First-principles data

[HSEsol+SOC] Ga4Al3Sb4As3 (Imm2): computed band gap Eg = 0.91 eV
[PET-OMat-S (machine-learned potential)] PtGe2SeTe2 (Imm2): softest optical mode frequency at q = 0 (negative if unstable) = 36.55 1/cm
[rVV10] C6H18Cl4P2Si (P21/c), external pressure of 2 GPa (remark: doubtful): electron effective mass m* = 2.52 m0
[PET-OMat-S (machine-learned potential)] Cr3Cu (P63/mmc): GH = 63.34 GPa, E_VRH = 169.9 GPa, Poisson's ratio (Voigt–Reuss–Hill average) = 0.341, longitudinal sound velocity vl (polycrystalline) = 5.819 km/s, polycrystalline shear wave velocity = 2.857 km/s, Debye characteristic temperature from elastic data = 420.2 K
[r²SCAN+D3(BJ)] Bi8TeSe3P2 (Pm): mean distance d_avg of the 6 nearest atoms from the P site = 2.921 Å
[HSE06] MgZnPb (P63/mmc): ΔHf = 0.05 eV atom⁻¹
[r2SCAN] Rb2CaSe2O8 (R-3m), constrained to the Rb2PbSe2O8 lattice: bulk modulus = 34 GPa
[LDA] baddeleyite-type hafnia, biaxial ε∥ = -1.5%, (001) plane (remark: doubtful): direction-averaged hole mass mh (harmonic mean) = 2.748 m0
[LDA] TaIr3 (I4/mmm) (remark: doubtful: it includes the strain energy of another functional's geometry): total-energy difference E − E_Pm-3m = 74.40 meV atom⁻¹
[r2SCAN] LaOsAl4 (Pmma): average volume per atom = 19.4 Å³/atom
[HSE06] Gd2BiO2 (I4/mmm), biaxial ε∥ = -2%, (001) plane: average volume per atom = 20.3 Å³/atom
[PET-MAD-S 1.6 (machine-learned potential)] CdHg3Zn3Se7 (R3m): ΔHf = -0.56 eV atom⁻¹
[MACE-MPA-0 (machine-learned potential)] In4Al2NSb5 (Pm): average volume per atom = 29.9 Å³/atom
[SG4] SrCa3Ru2Ga2 (Cm), +2.25% shear strain between [010] and [100]: electronic density of states near the Fermi level (within about 0.4 eV) = 0.683 states/eV per atom
[BLYP] NaMg5 (P6/mmm): elastic constant C33 = 57.60 GPa, elastic constant C44 = 15.49 GPa, Poisson's ratio (Voigt–Reuss–Hill average) = 0.233, longitudinal sound velocity vl (polycrystalline) = 5.556 km/s, polycrystalline shear wave velocity = 3.278 km/s, Debye characteristic temperature from elastic data = 358.4 K
[PBEsol] copper(I) tetracyanoborate (CuBC4N4) (P-43m): ΔHf = 0.26 eV atom⁻¹
[r²SCAN+D3(BJ)-ATM] C7H8Cl2O4 (C2), external pressure of 8 GPa: average volume per atom = 8.5 Å³/atom [experiment: C7H8Cl2O4 (C2) at ambient pressure: volume = 11.42 Å³/atom (100 K, diffraction)]
[r2SCAN] NpSi3 (P4/mmm): electronic density of states near the Fermi level (within about 0.4 eV) = 0.676 states/eV per atom, highest spin moment of any atom = 3.043 Bohr magnetons
[PBEsol] SrCuNiP2 (C2): electronic density of states near the Fermi level (within about 0.4 eV) = 0.330 states/eV per atom, ΔE relative to the I-4m2 configuration = -6.627 meV atom⁻¹
[PBEsol+DMFT] V2NiAl2B2 (Cmmm), biaxial ε∥ = -2%, (001) plane: computed band gap Eg = 0.00 eV
[LDA] Ag (Im-3m), +2.4% uniaxial strain along [001]: electronic density of states near the Fermi level (within about 0.2 eV) = 0.283 states/eV per atom, mean Fermi speed = 13.68 10⁵ m/s, uniaxial stress σ (positive in tension) = -1.360 GPa
[PET-MAD-S 1.6+D3(BJ) (machine-learned potential)] CdBi2S4 (R-3m): ΔHf = -0.60 eV atom⁻¹
[r²SCAN+D3(BJ)] AmNTe (P4/nmm): ΔHf = -0.96 eV atom⁻¹
[r2SCAN] Sn3Ge2Si3 (P3m1), external pressure of 2 GPa: dilatation ΔV/V = -2.990 %